Calculated properties

crystal, symmetry, theory, result, observed
monoclinic Zn16ReP7N24, Pm, r2SCANh, calculated fundamental gap including spin–orbit effects 1.61 eV; density ρ 5.82 g/cm³; formation energy with respect to competing phases 25 meV/atom, -
triclinic Ba12HgPt5O18, P-1, DFT-HSE06, calculated fundamental gap including spin–orbit effects 1.23 eV; density ρ 8.06 g/cm³, -
triclinic Ti4Sn14IrAsO40, P-1, r2SCANh, calculated fundamental gap including spin–orbit effects 1.74 eV; density ρ 6.68 g/cm³; formation energy with respect to competing phases 34 meV/atom, -
trigonal AgPb2Nb3O10, P3m1, DFT-HSE06, calculated fundamental gap including spin–orbit effects 1.64 eV, -
tetragonal Ag3CuAl4Ge4S16, P-4, DFT-HSE06, calculated fundamental gap including spin–orbit effects 3.26 eV; density ρ 3.43 g/cm³; formation energy with respect to competing phases 21 meV/atom, -
tetragonal BaSr3Ga2Nb2O12, P4_2/mcm, DFT-HSE06, calculated fundamental gap including spin–orbit effects 4.81 eV, -
monoclinic Ga23Sn6IrO48, Cm, r2SCANh, calculated fundamental gap including spin–orbit effects 1.55 eV; density ρ 6.07 g/cm³; formation energy with respect to competing phases 16 meV/atom, -
monoclinic Mg20PdZr9O40, C2/m, PBE0, calculated fundamental gap including spin–orbit effects 4.55 eV; density ρ 3.82 g/cm³; formation energy with respect to competing phases 89 meV/atom, -
cubic Zr24Sn7RuO64, P-43m, DFT-HSE06, calculated fundamental gap including spin–orbit effects 3.69 eV, -
Mg8InTe6Se3, P1, HSEsol, calculated fundamental gap including spin–orbit effects 1.30 eV; formation energy with respect to competing phases 67 meV/atom, -
PbIn16Se7S16, C2, DFT-HSE06, calculated fundamental gap including spin–orbit effects 1.78 eV; density ρ 4.09 g/cm³; formation energy with respect to competing phases 54 meV/atom, -
tetragonal Cu4Ga3AlTe8, P-4m2, DFT-HSE06, calculated fundamental gap including spin–orbit effects 0.47 eV, "CuAl0.25Ga0.75Te2 (alloy, I-42d): band gap 1.34 eV (nanostructure)"